compound	symmetry	case	theory	result	measured
cubic Laves phase ScIr2	-	-	DFT (PBE)	lattice parameter a 7.404 Å	a = 7.346 Å (C15 Cu2Mg type)
NiCu2Al3	P2/m	-	DFT (PBE)	lattice parameter a 5.111 Å; unit cell dimension b 4.170 Å; c 7.233 Å	-
F4 Ge1 Sn1	P21, no. 4	-	rVV10	lattice parameter a 5.335 Å; unit cell dimension b 4.605 Å; c 8.041 Å; theoretical density 4.495 g/cm³; mean NN distance 2.031 Å; angle β between the conventional lattice vectors a and c 90.23 °	-
WTiN2	P-3m1	-	DFT (PBEsol)	lattice parameter a 2.827 Å; c 5.589 Å	-
Al1 In1 O3	R3c, no. 161	-	DFT (r2SCAN)	lattice parameter a 5.145 Å; c 13.32 Å	-
β-BeO	-	-	DFT (r2SCAN)	lattice parameter a 4.612 Å; c 2.686 Å	a = 4.75, c = 2.74 Å (β, high-temperature phase, prepared at 2100 C, X-ray diffraction)
Au2 Na1	Fd-3m, no. 227	-	DFT (PBE)	lattice parameter a 7.940 Å	a = 7.81 Å (Cu2Mg type (C15))
Ga1 In2 N5 Sc2	Cm, no. 8	S_N center (site 4 of 5), 1 in 15	DFT (r2SCAN)	lattice parameter a 10.68 Å; unit cell dimension b 3.213 Å; c 7.985 Å; avg. dopant–NN distance (6 neighbors) 2.508 Å; change in average atomic volume 5.726 %	-
Cd1 S2 Zn1	P3m1, no. 156	N_S center (next to 3 Cd and 1 Zn), 25% N	DFT (PBE)	lattice parameter a 3.838 Å; c 6.503 Å; avg. dopant–NN distance (4 neighbors) 2.224 Å; change in average atomic volume -10.24 %	-
Ag1 K1 O1	I4/mmm, no. 139	Mn_Ag center, 1 in 12	DFT (PBEsol)	lattice parameter a 9.739 Å; c 5.452 Å; avg. dopant–NN distance (2 neighbors) 1.835 Å; change in average atomic volume -0.106 %	-
Al3 Cu1 Pt1	P3m1, no. 156	Ni_Cu center, 1 in 6	DFT (PBEsol)	lattice parameter a 4.184 Å; c 5.027 Å; avg. dopant–NN distance (11 neighbors) 2.616 Å; change in average atomic volume -0.707 %	-
Ag1 As4 Co1	R-3m, no. 166	-	DFT (PBE)	lattice parameter a 4.215 Å; c 21.78 Å	-
CuPt-ordered In2PAs	R3m, no. 160	Pb_In center (next to 1 As and 3 P), 1 in 14	DFT (PBEsol)	lattice parameter a 4.255 Å; avg. dopant–NN distance (4 neighbors) 2.722 Å; change in average atomic volume 1.631 %	-
As1 B2 Sb1	P-4m2, no. 115	Si_Sb center, 1 in 8	DFT (PBE)	lattice parameter a 3.539 Å; c 5.034 Å; avg. dopant–NN distance (4 neighbors) 2.061 Å; change in average atomic volume -2.304 %	-
BaI2	P-62m	Te substituting for I (11-fold site), 5.56% Te	DFT (PBEsol)	lattice parameter a 9.099 Å; c 5.042 Å; avg. dopant–NN distance (11 neighbors) 3.898 Å; change in average atomic volume -0.188 %	-
As6 B5 Ga1	Pmm2, no. 25	-	DFT (r2SCAN)	lattice parameter a 3.473 Å; unit cell dimension b 10.50 Å; c 4.945 Å	-
Cd1 Pb3 S4	Pmmm, no. 47	-	DFT (PBE)	lattice parameter a 4.140 Å; unit cell dimension b 5.926 Å; c 8.331 Å	-
C4 Ge1 Si3	P3m1, no. 156	N_C center (site 1 of 4), 1 in 16	DFT (PBEsol)	lattice parameter a 3.122 Å; c 10.18 Å; avg. dopant–NN distance (4 neighbors) 1.932 Å; change in average atomic volume -0.482 %	-
Mo2 S4 Se2 W1	P3m1, no. 156	-	rev-vdW-DF2	lattice parameter a 3.215 Å; c 18.81 Å	-
Pt3 Rb2 S4	Fmmm, no. 69	-	DFT (PBEsol)	lattice parameter a 6.381 Å; unit cell dimension b 10.85 Å; c 12.83 Å	a = 6.39, b = 10.84, c = 13.3 Å (diffraction, on the paper's own axes)
A15 Cr3Si	-	-	DFT (PBE)	lattice parameter a 4.511 Å; theoretical density 6.661 g/cm³; mean NN distance 2.322 Å; avg. distance from Cr to its 14 NNs 2.621 Å	a = 4.56 Å (cubic), density = 6430 kg/m³ (A15)
Ni2 Si2 Y1	I4/mmm, no. 139	-	DFT (PBEsol)	lattice parameter a 3.923 Å; c 9.453 Å	a = 3.955, c = 9.568 Å (powder, X-ray diffraction)
Ag3AsS4	P-43m	Si substituting for As, 1 in 4	DFT (r2SCAN)	lattice parameter a 5.641 Å; avg. dopant–NN distance (4 neighbors) 2.134 Å; change in average atomic volume -1.233 %	-
Hf1 O4 Zr1	P21/m, no. 11	-	DFT (PBE)	lattice parameter a 5.261 Å; unit cell dimension b 3.613 Å; c 7.222 Å; theoretical density 8.074 g/cm³; mean NN distance 2.075 Å; angle β between the conventional lattice vectors a and c 90.03 °	-